Mg2Sn2As3P (C2) / Boltzmann equation in r²SCAN / off-diagonal fraction κ_OD/κ_L at room temperature (BTE, r2SCAN): 0.00 % / κ_ph anisotropy ratio (max/min, 300 K, r2SCAN-BTE): 1.18 / lowest directional κ_L at room temperature (r2SCAN, phonon BTE): 11.96 W/mK / ⟨Γ/ω⟩ (phonon BTE, r2SCAN, 300 K): 0.80 % / direction-averaged lattice contribution to the thermal conductivity at room temperature from Boltzmann transport theory at the r2SCAN level: 12.77 W/mK
Ag2HgGeSe4 (I-4) / r2SCAN / calculated bandgap: 0.2 eV
LiAlMo2O8 (P-1) / HSEsol / calculated minimum direct band gap: 5.35 eV / calculated energy gap including spin-orbit interaction: 5.26 eV / ρ: 4.02 g/cc / energy relative to competing phases: 2 meV/atom [measured: density = 3.9 g/cm³ (single crystal)]
kotoite-type Mn3(BO3)2, (011) face / r²SCAN+U / valence band maximum below the vacuum level: 5.2 eV
Na2CuFeO4 (P2/m), temperature: 300 / Boltzmann equation in PET-OMat, on a structure that the potential relaxed and DFT didn't / MLIP-predicted mean relative line width of the phonon modes at room temperature from the Peierls-Boltzmann equation: 12.56 %
In2TiF6 (P-3m1) / r2SCAN / ρ: 4.49 g/cc / energy relative to competing phases: 24 meV/atom / cohesive energy per atom: 4.51 eV atom⁻¹
Na2HfSi2O7 (P-1) / HSE06 / calculated bandgap: 6.5 eV
NaZr3N4 (R-3m) / r2SCAN / magnetic moment: 0.0 Bohr magnetons per atom
IrSb6O12 (R-3) / r2SCAN / ρ: 6.13 g/cc / energy relative to competing phases: 213 meV/atom / cohesive energy per atom: 4.18 eV atom⁻¹
alpha-La(IO3)3, (20-1) face / r2SCAN (remark: perhaps lowered by a distortion) / surface formation energy: 0.6 J/m^2
CaNi4O6 (Cmcm) / r²SCAN+rVV10 / bulk elastic modulus: 188 GPa
Tb3CuSnSe7 (P63) / r²SCAN+rVV10 (remark: 4f moments left out) / magnetic moment: 0.0 Bohr magnetons per atom
SnV2O6 (P-31m) / r2SCAN / max. atomic moment: 0.77 Bohr magnetons / volume magnetization μ_0M: 0.25 T / absolute spin polarisation at the Fermi level: 100 % / FM stabilisation energy against the most favourable competing order: 19 meV per magnetic atom
alpha-Bi2O3 (P21/c) / r²SCAN+rVV10 / atomic volume: 16 Å^3/atom [measured: volume = 16.47 Å³/atom (diffraction)]
EuY2O4 (Fd-3m), (211) face / r2SCAN (remark: may be polar) / surface formation energy: 1.2 J/m^2
La5Si3O13 (P63/m), (0001) surface / r2SCAN / surface formation energy: 0.8 J/m^2